Task: estimate the r2SCAN result for tetragonal La$_4$Co$_2$Cu$_5$Si$_8$ in P$\bar{4}$2m.
Answer: E$_f$ -0.57 eV/atom

Task: estimate the r2SCAN+U result for monoclinic Na$_2$CrO$_3$ in C2/c (remark: the magnetic order is undecided).
Answer: magnetic moment per atom 0.00 μB per atom

Q: What does PBE give for orthorhombic CuBeAlS$_3$ in C222?
A: The magnetic moment per atom is 0.00 μB per atom.

Task: estimate the r2SCAN+rVV10 result for orthorhombic Na$_2$PtSe$_2$ in Cmc2$_1$.
Answer: density 6.01 g cm⁻³ and atomisation energy per atom 3.70 eV/atom

Task: estimate the r2SCAN+rVV10 result for monoclinic EuSO$_4$ in P2$_1$/m.
Answer: density 5.44 g cm⁻³, energy relative to competing phases 36 meV atom⁻¹ and atomisation energy per atom 5.19 eV/atom
As measured, EuSO4 (BaSO4 type, Pnma) has a density of 5.409 g/cm³ (X-ray diffraction).

Q: What does rev-vdW-DF2 give for half-Heusler TaRuSb?
A: The cell volume per atom is 19.5 Å³ per atom.

Task: estimate the r2SCAN result for tetragonal Mn$_5$Ga$_3$ in P4/mmm.
Answer: density 6.93 g cm⁻³, atomisation energy per atom 3.26 eV/atom and total density of states (TDOS) at E$_F$ 0.40 per eV per atom

Task: estimate the r2SCAN result for tetragonal NaCl in I4/mcm.
Answer: E$_f$ -2.02 eV/atom
In the lab, NaCl (Fm-3m) shows a formation enthalpy of -411 kJ/mol (298 K, thermochemical table).